Computed values

Within HSE06, Pt substituting for Sn in Cu2ZnSnS4 (I-42m) (1 in 4) is found to have a computed widest gap in the density of states around EF of 0.310 eV and a computed HOMO-LUMO energy gap ΔEHL of 0.000 eV.
In_Cd in ordered Mg₀.₂₅Cd₀.₂₅Zn₀.₅O (R3m) (1-in-4 replacement) was studied in r²SCAN, where its computed widest gap in the density of states around EF equals 0.718 eV and its computed HOMO-LUMO energy gap ΔEHL equals 0.000 eV.
Within HSE06, Ca_Hg in coloradoite (mercuric telluride) (1-in-16 replacement) is found to have a computed widest gap in the density of states around EF of 0.260 eV and a computed HOMO-LUMO energy gap ΔEHL of 0.260 eV. Measurements on undoped HgTe (zincblende, F-43m) find a band gap of 0.0 eV (298 K, zero-gap, direct).
Within PBEsol0, Br substituting for O in O1-NiO2 (P-3m1) (8.33% Br) is found to have a computed widest gap in the density of states around EF of 0.856 eV, a computed HOMO-LUMO energy gap ΔEHL of 0.000 eV, a total spin moment ms of the cell of 1 μ_B and a largest local magnetic moment (spin contribution) of 0.510 μ_B.
Within DD-RSH-CAM, bismuth tantalate (P1̄) is found to have a computed widest gap in the density of states around EF of 4.951 eV and a computed HOMO-LUMO energy gap ΔEHL of 4.951 eV. As measured, it has a band gap of 2.77 eV (powder, UV-visible diffuse reflectance).
Within HSE06, Hg_Li in lithium yttrium tungstate (P2/c) (1-in-4 replacement) is found to have a computed widest gap in the density of states around EF of 3.458 eV, a computed HOMO-LUMO energy gap ΔEHL of 0.782 eV, a total spin moment ms of the cell of 1 μ_B and a largest local magnetic moment (spin contribution) of 0.232 μ_B.
Within MGGAC, ordered Sc₀.₁₂₅In₀.₁₂₅Al₀.₇₅N (C2/m) is found to have a computed widest gap in the density of states around EF of 2.612 eV and a computed HOMO-LUMO energy gap ΔEHL of 2.612 eV.
Ge substituting for As in InAl2As2Sb (I-4m2) (1 in 10) was studied in r²SCAN, where its computed widest gap in the density of states around EF equals 1.084 eV and its computed HOMO-LUMO energy gap ΔEHL equals 0.000 eV.
Within r2SCANh, a neutral Te-on-Se antisite (site 2 of 2) in Zn6Se5Te (P31m) (36-atom cell) is found to have a computed widest gap in the density of states around EF of 2.306 eV and a computed HOMO-LUMO energy gap ΔEHL of 2.306 eV.
Se substituting for O in zircon-type ScVO4 (I41/amd) (1 in 24) was studied in r2SCAN+rVV10, where its computed widest gap in the density of states around EF equals 1.986 eV and its computed HOMO-LUMO energy gap ΔEHL equals 1.986 eV. When undoped ScVO4 (I41/amd) is measured, the optical gap is 3.49 eV (77 K, lowest band of the luminescence excitation spectrum).
V_S[0] (site 2 of 3) in ordered Cd₀.₂₅Zn₀.₇₅S₀.₇₅Se₀.₂₅ (Pmm2) (supercell of 32 atoms) was studied in PBEsol, where its computed widest gap in the density of states around EF equals 1.680 eV and its computed HOMO-LUMO energy gap ΔEHL equals 1.680 eV.
P substituting for Se in Ag2CdSnS2Se2 (C2) (1 in 8) was studied in r²SCAN, where its computed widest gap in the density of states around EF equals 0.255 eV and its computed HOMO-LUMO energy gap ΔEHL equals 0.000 eV.
In_Ga in Sr₃Ga₂P₄ (C2/c) (1-in-8 replacement) was studied in revM11, where its computed widest gap in the density of states around EF equals 6.000 eV and its computed HOMO-LUMO energy gap ΔEHL equals 6.000 eV.
InGaAl6N8 (P3m1) was studied in PBEsol+D3(BJ), where its computed widest gap in the density of states around EF equals 1.276 eV and its computed HOMO-LUMO energy gap ΔEHL equals 1.276 eV.
Tl_Al in 2H-silver aluminum oxide (1-in-8 replacement) was studied in HSE06, where its computed widest gap in the density of states around EF equals 2.456 eV and its computed HOMO-LUMO energy gap ΔEHL equals 2.456 eV. Experimentally, undoped AgAlO2 (Pna21) has a band gap of 2.95 eV (powder).
Sb substituting for P (next to 1 Al and 3 Ga) in Ga6AlP2As5 (Cm) (1 in 6) was studied in DD-RSH-CAM, where its computed widest gap in the density of states around EF equals 1.868 eV and its computed HOMO-LUMO energy gap ΔEHL equals 1.868 eV.
Within SOGGA11-X, 2H-molybdenum diselenide (P6₃/mmc) is found to have a computed widest gap in the density of states around EF of 2.760 eV and a computed HOMO-LUMO energy gap ΔEHL of 2.760 eV. Experimentally, it has a band gap of 1.1 eV (indirect).
Mg_Se (site 1 of 2) in 3R-gallium(II) selenide (1-in-14 replacement) was studied in HSE06+D3(BJ), where its computed widest gap in the density of states around EF equals 0.736 eV and its computed HOMO-LUMO energy gap ΔEHL equals 0.000 eV. When undoped GaSe (R3m) is measured, the band gap is 2.01 eV (295 K, photoluminescence peak).
V_Se[0] (next to 6 Pb) in Pb₂CdSe₃ (P3̄m1) (supercell of 24 atoms) was studied in DSH, where its computed widest gap in the density of states around EF equals 0.495 eV and its computed HOMO-LUMO energy gap ΔEHL equals 0.495 eV.
Within r2SCAN+D4, S_O (site 1 of 3) in Mg₂ZnO₃ (Ama2) (1-in-12 replacement) is found to have a computed widest gap in the density of states around EF of 2.223 eV and a computed HOMO-LUMO energy gap ΔEHL of 2.223 eV.
BaCu₂O₄ (I4₁/a) was studied in r²SCAN, where its computed widest gap in the density of states around EF equals 0.948 eV and its computed HOMO-LUMO energy gap ΔEHL equals 0.948 eV.
Hf2Sn3S10 (P-3m1) was studied in DD-PBE0+SOC, where its computed widest gap in the density of states around EF equals 1.950 eV and its computed HOMO-LUMO energy gap ΔEHL equals 1.950 eV.
Cd₂SnBr₆ (C2/m) was studied in HSE06+D3(BJ), where its computed widest gap in the density of states around EF equals 2.990 eV and its computed HOMO-LUMO energy gap ΔEHL equals 2.990 eV.
ordered ZnSn₀.₅Si₀.₅O₃ (C2) was studied in SCAN0, where its computed widest gap in the density of states around EF equals 4.822 eV and its computed HOMO-LUMO energy gap ΔEHL equals 4.822 eV.